Computed values

At the DFT (r2SCAN) level, Sr2NiTaO6 [Fm-3m] (no spin) shows a cell length a of 7.828 Å, a ρ_calc of 7.075 g/cm3 and a mean NN distance of 2.109 Å. According to hybrid DFT (HSE06), K2ZrTiO6 [Cm] (+0.8% uniaxial strain along [100]) has a cell length a of 10.73 Å, a length of lattice vector b of 4.071 Å, a cell parameter along the c axis of 7.061 Å, a ρ_calc of 3.874 g/cm3, a mean NN distance of 1.963 Å and a minimum first-shell coordination distance d_min of O of 1.438 Å. In the lab, Cu2ZnGeS4 (Pmn21) shows a = 7.509, b = 6.479, c = 6.192 Å (powder, on the paper's own axes). In the lab, unstrained Cu2ZnGeS4 (orthorhombic, Pmn21) shows a density of 4.35 g/cm³. At the DFT (r2SCAN) level, wurtzite-stannite Cu2ZnGeS4 [Pmn21] (-0.8% uniaxial strain along [010]) shows a cell length a of 7.440 Å, a length of lattice vector b of 6.427 Å, a cell parameter along the c axis of 6.177 Å, a ρ_calc of 4.422 g/cm3, a mean NN distance of 2.261 Å and a minimum first-shell coordination distance d_min of Cu of 2.272 Å. According to DFT (r2SCAN), VCu2Ge [I4/mmm] (uniaxial strain ε = -2% along [110]) has a cell length a of 3.547 Å, a cell parameter along the c axis of 8.152 Å, a ρ_calc of 8.117 g/cm3, a mean NN distance of 2.484 Å, a minimum first-shell coordination distance d_min of Ge of 2.484 Å and a distance from Ge to its farthest first-shell neighbor of 2.702 Å. According to DFT-PBEsol, Cu3InSn3Bi [Pmm2] (at p = 4.5 GPa) has a cell length a of 4.381 Å, a length of lattice vector b of 8.027 Å, a cell parameter along the c axis of 4.672 Å, a ρ_calc of 8.799 g/cm3 and a mean NN distance of 2.656 Å. Experimentally, C14H14N4O6 (P-1) has a = 3.671, b = 7.603, c = 12.478 Å (single crystal, 100 K, single-crystal X-ray diffraction, on the paper's own axes). At the HSE06+D3 level, C14H14N4O6 [P-1] (uniaxial strain ε = +1.2% along [010]) shows a cell length a of 3.727 Å, a length of lattice vector b of 7.518 Å, a cell parameter along the c axis of 12.28 Å, a ρ_calc of 1.627 g/cm3, a mean NN distance of 1.134 Å and a minimum first-shell coordination distance d_min of O of 1.240 Å. Measurements on SrCuO2 (Cmcm) at ambient pressure find a density of 5.32 g/cm³ (single crystal, X-ray density). Measurements on SrCuO2 (P4/mmm) find a = 3.925 Å (synthesised at high pressure and temperature). According to DFT (r2SCAN), infinite-layer SrCuO2 [P4/mmm] (at 8 GPa) has a cell length a of 3.853 Å, a cell parameter along the c axis of 3.339 Å, a ρ_calc of 6.136 g/cm3, a mean NN distance of 2.082 Å, a minimum first-shell coordination distance d_min of O of 1.926 Å and a distance from O to its farthest first-shell neighbor of 1.926 Å. At the DFT (r2SCAN) level, WPt2Ni2 [C2/m] shows a cell length a of 8.332 Å, a length of lattice vector b of 3.732 Å, a cell parameter along the c axis of 5.997 Å, a ρ_calc of 17.08 g/cm3, a mean NN distance of 2.595 Å and a β (conventional cell) of 133.9 deg. At the DFT (r2SCAN) level, PdNiPtSi2 [Pmc21] (+2.4% biaxial strain in the (100) plane) shows a cell length a of 2.810 Å, a length of lattice vector b of 6.997 Å, a cell parameter along the c axis of 6.847 Å, a ρ_calc of 10.27 g/cm3, a mean NN distance of 2.404 Å and a minimum first-shell coordination distance d_min of Si of 2.377 Å. As measured, unstrained TiCr2 (MgZn2 type (C14), P63/mmc) has a = 4.932, c = 7.961 Å (high-temperature form). At the DFT (r2SCAN) level, C14 TiCr2 (-3% equibiaxial strain in (0001)) shows a cell length a of 4.709 Å, a cell parameter along the c axis of 8.054 Å, a ρ_calc of 6.520 g/cm3, a mean NN distance of 2.481 Å, a minimum first-shell coordination distance d_min of Ti of 2.763 Å and a distance from Ti to its farthest first-shell neighbor of 3.046 Å. At the DFT (r2SCAN) level, TiRu2MoN4 [P-3m1] (at p = 3 GPa) shows a cell length a of 2.877 Å, a cell parameter along the c axis of 11.01 Å, a ρ_calc of 8.460 g/cm3, a mean NN distance of 2.114 Å, a minimum first-shell coordination distance d_min of Mo of 2.145 Å and a distance from Mo to its farthest first-shell neighbor of 2.145 Å. Measurements on unstrained PuB2 (hexagonal, P6/mmm) find a = 3.19 Å and a density of 12.47 g/cm³. According to DFT-PBEsol, AlB2-type PuB2 [P6/mmm] (+3% uniaxial strain along [0001]) (remark: not the ground state) has a cell length a of 3.090 Å, a cell parameter along the c axis of 4.059 Å, a ρ_calc of 13.15 g/cm3, a mean NN distance of 2.090 Å, a minimum first-shell coordination distance d_min of Pu of 2.702 Å and a distance from Pu to its farthest first-shell neighbor of 2.702 Å. According to hybrid DFT (HSE06), InAlPAs [P3m1] (uniaxial strain ε = +3% along [1-100]) has a cell length a of 4.153 Å, a cell parameter along the c axis of 6.701 Å, a ρ_calc of 4.192 g/cm3, a mean NN distance of 2.482 Å, a minimum first-shell coordination distance d_min of As of 2.455 Å and a distance from As to its farthest first-shell neighbor of 2.587 Å. According to DFT (r2SCAN), Ti2CN [P-3m1] (P-3m1 ordering, 33% unlike pairs) has a cell length a of 2.992 Å, a cell parameter along the c axis of 15.33 Å, a ρ_calc of 5.102 g/cm3 and a mean NN distance of 2.122 Å. At the HSE06+D3 level, C5H6N2O4 [P-1] (+1% equibiaxial strain in (010)) shows a cell length a of 3.687 Å, a length of lattice vector b of 9.763 Å, a cell parameter along the c axis of 10.29 Å, a ρ_calc of 1.609 g/cm3, a mean NN distance of 1.105 Å and a minimum first-shell coordination distance d_min of O of 0.989 Å. Measurements on unstrained MnSn2 (CuAl2 type, I4/mcm) find a = 6.66, c = 5.44 Å (X-ray diffraction). At the DFT (r2SCAN) level, manganese distannide [I4/mcm] (+1.2% equibiaxial strain in (110)) shows a cell length a of 6.765 Å, a cell parameter along the c axis of 5.722 Å, a ρ_calc of 7.416 g/cm3, a mean NN distance of 2.890 Å, a minimum first-shell coordination distance d_min of Sn of 2.888 Å and a distance from Sn to its farthest first-shell neighbor of 3.626 Å.